* Mo3Co2Ni (space group No. 187): HSE06 hybrid DFT (remark: doubtful) volume 14 Å³/atom
* Ca2CdO3 (space group No. 164): SevenNet-0 (machine-learned potential) volume 14 Å³/atom
* Fe2InB2 (space group No. 65): HSE06 hybrid DFT volume 11 Å³/atom
* ZnHgS2 (space group No. 31), -0.75% biaxial strain in the (001) plane: r2SCAN meta-GGA volume 24 Å³/atom
* SiF4 (space group No. 217), at 6 GPa: PET-MAD-S 1.6+D3(BJ) (machine-learned potential) volume 12 Å³/atom [experimental value: SiF4 (I-43m) at ambient pressure: volume = 15.83 Å³/atom (diffraction)]
* BaNiSn3 (space group No. 107), -1% biaxial strain in the (001) plane: r2SCAN meta-GGA volume 25 Å³/atom
* SnGeSeTe (space group No. 160): DFT (PBEsol) volume 26 Å³/atom
* Na2CdSnSe4 (space group No. 82): DFT (PBEsol) volume 30 Å³/atom
* Fr2MoCuI6 (space group Fm-3m): HSE06 hybrid DFT (remark: not the ground state) volume 39 Å³/atom
* YCuOSe (space group P4/nmm), at 10 GPa: SevenNet-l3i5 (machine-learned potential) volume 15 Å³/atom
* BaPbCl4 (space group No. 123): rSCAN volume 30 Å³/atom
* ScZr2Al (space group No. 123): HSE12 volume 21 Å³/atom
* WC-type ZrS (space group P-6m2): r2SCAN+D3(BJ)-ATM volume 18 Å³/atom [experimental value: ZrS (P4/nmm): volume = 19.88 Å³/atom (diffraction)]
* RbCdSbBr3Cl3 (space group No. 1), +0.8% uniaxial strain along [100]: DFT (PBEsol) volume 35 Å³/atom
* Zn2SnSiO6 (space group No. 146), +3.6% biaxial strain in the (11-20) plane: rigid-ion Morse (force field) volume 10 Å³/atom
* LiGaSbH (space group No. 156): SevenNet-l3i5+D3(BJ) (machine-learned potential) volume 18 Å³/atom